Computed values

[r²SCAN+U] cobalt(IV) oxide (I-42d): ρ = 2.63 g/cm^3
[DFT-r2SCAN] ThAl (Cmcm): ρ = 7.96 g/cm^3, energy relative to competing phases = 17 meV atom⁻¹, cohesive energy = 5.13 eV atom⁻¹, D(E_F) = 0.83 per eV per atom [observed: density 8.111 g/cm³ (X-ray density)]
[optB86b-vdW] TlAcSe2 (Fm-3m): ρ = 8.91 g/cm^3, energy relative to competing phases = 84 meV atom⁻¹
[r²SCAN+U] Co3Cr2F15 (C2/c): heat of formation = -2.5 eV atom⁻¹
[r²SCAN+D4] Swarts reagent (P4/mbm): calculated bandgap = 4.6 eV [observed: SbF3 (Ama2): optical gap 4.3 eV (UV-vis-NIR absorption edge)]
[r²SCAN+D4] IrPTe (P213): V/N = 18 Å3/atom
[DFT-r2SCAN] RaBa2Lu2UO9 (P63/mmc): energy relative to competing phases = 41 meV atom⁻¹
[DFT-PBE] Ta2Nb5C3Te8 (P-3m1): magnetic moment per atom = 0.0 μB per atom
[r²SCAN+rVV10] PbThOS2 (P4/nmm): calculated bandgap = 1.2 eV
[DFT-r2SCAN] CoGe2 (Cmce): calculated bandgap = 0.0 eV [observed: CoGe2 (phase not stated): band gap 0 eV (metallic, no gap)]
[DFT-r2SCAN] KNaFe2AuO3 (C2): calculated bandgap = 0.0 eV
[DFT-PBE] La2InCrO6 (P21/c): ρ = 6.78 g/cm^3, energy relative to competing phases = 35 meV atom⁻¹, cohesive energy = 5.97 eV atom⁻¹
[r²SCAN+U] BaSrFeO4 (Aea2): ρ = 5.75 g/cm^3, energy relative to competing phases = 17 meV atom⁻¹
[DFT-PBE] CuS8 (P21212): heat of formation = 0.0 eV atom⁻¹
[DFT-r2SCAN] La3AlO (Pm-3m): ρ = 5.97 g/cm^3, energy relative to competing phases = -31 meV atom⁻¹, cohesive energy = 5.10 eV atom⁻¹, D(E_F) = 0.48 per eV per atom
[r²SCAN+rVV10] NbBr3F2 (I-4): V/N = 28 Å3/atom